Simulation summary

| compound | space group | theory | volume per atom [Å³ per atom] | experiment |
|---|---|---|---|---|
| Ge3Ir2S3 | R-3, no. 148 | r2SCAN+rVV10 | 18.0 | - |
| Rb2TeO3 (rubidium tellurite) | P-3, no. 147 | DFT (r2SCAN) | 22.9 | Rb2TeO3 (C2/m): volume 22.73 Å³/atom (diffraction) |
| ThNiZn12 | Fm-3c, no. 226 | DFT (LDA) | 14.2 | - |
| Hf3ON3 | Pm-3m | DFT (r2SCAN) | 12.3 | - |